Task: estimate the r2SCAN+rVV10 result for FrAmBr₆ [R-3m].
Answer: formation energy relative to the convex hull 134 meV per atom, density ρ 5.30 g/cm³ and formation energy with SOC -1.385 eV/atom

Task: estimate the r2SCAN result for Rh₅CuIn₄ [P4/mmm].
Answer: zz component of the Cu electric-field-gradient tensor in its principal axis system 2.23 ×10²¹ V/m², electric field gradient asymmetry η at the copper nucleus 0.00, Cu quadrupolar coupling constant CQ (absolute value) 11.9 MHz and highest Cu NQR frequency 5.94 MHz

Q: What does r2SCAN give for Ba₃AlSb₂O₉ [P-3m1]?
A: The cell volume per atom is 13 Å^3/atom.

Task: estimate the r2SCAN result for GaSn5 [Cmmm].
Answer: mean Bader basin volume V_Bader of Ga 21.0 Å^3 and mean Bader basin volume V_Bader of Sn 26.8 Å^3

Task: estimate the r2SCAN result for Hf₇B₆CN₂ [Cmmm].
Answer: dNN(B–B) 1.82 Å, shortest Hf–N bond length 2.17 Å, shortest Hf–C bond length 2.21 Å and shortest Hf–B bond length 2.46 Å

Task: estimate the r2SCAN+U result for Ba3Cr2O8 [Cc].
Answer: Curie temperature 15 K, mean-field transition temperature TMF 21 K, Weiss temperature θW 21 K, energy width of the spin-wave spectrum 19 meV, spin-wave stiffness coefficient 44 meV Å² and exchange stiffness coefficient 0.17 pJ/m
Measurements on Ba3Cr2O8 (R-3m) find a Curie-Weiss temperature of -6.6 K (by magnetic susceptibility, on a polycrystal).

Task: estimate the r2SCAN shifted to the HSE06 gap result for HoTmO₂(CN₂) [P3m1].
Answer: long-wavelength refractive index 1.95, high-frequency dielectric constant 3.79, refractive index at 589 nm 1.98, optical anisotropy Δn in the long-wavelength limit 0.332, birefringence Δn at 589 nm 0.362 and Vd 39

Task: estimate the r2SCAN result for Y3Sc4 [Immm].
Answer: ħω_p 1.90 eV, square root of the mean-square Fermi velocity 1.99 ×10⁵ m/s, interconnect figure of merit ρλ 29.5 ×10⁻¹⁶ Ω m², lowest free-carrier plasma energy 1.46 eV, Drude plasma energy (maximum over directions) 2.09 eV and resistivity scaling figure of merit ρλ for the best axis 24.1 ×10⁻¹⁶ Ω m²

Task: estimate the r2SCAN result for Sc₂RuPdGa₄ [Amm2].
Answer: ρλ product along the least favorable axis 19.6 ×10⁻¹⁶ Ω m²

Task: estimate the r2SCAN result for BaGeIrO₆ [P312].
Answer: shortest Ge–O bond length 1.90 Å, shortest Ir–O bond length 1.93 Å and shortest Ba–O bond length 2.68 Å

Q: What does r2SCAN give for Ni₂Ir [C2/m]?
A: The on-site magnetic moment m_Ir is 0.63 μB.

Q: What does r2SCAN+U give for CuNiCr₂O₈ [C2/m]?
A: The formation energy relative to the convex hull is 6 meV per atom and the density ρ is 4.17 g/cm³.

Q: What does r2SCAN give for Rh₂AuZn₉ [P4/mmm]?
A: The R(450 nm) is 52 %, the R(550 nm) is 58 %, the R(633 nm) is 64 % and the R(650 nm) is 67 %.

Task: estimate the HSE06 result for C6H6ClN [Pnma].
Answer: calculated smallest direct band-gap energy Eg,dir 3.60 eV and bandgap calculated with spin–orbit coupling (SOC) 3.60 eV

Task: estimate the r2SCAN result for SrCaNi8Sn4 [I422].
Answer: real dielectric function ε1(633 nm) -1.2 and ε″(633 nm) 9.3

Task: estimate the r2SCAN result for La₄CrOSe₆ [Pmn2₁].
Answer: formation energy relative to the convex hull 25 meV per atom, cohesive energy per atom 5.38 eV/atom and density ρ 6.18 g/cm³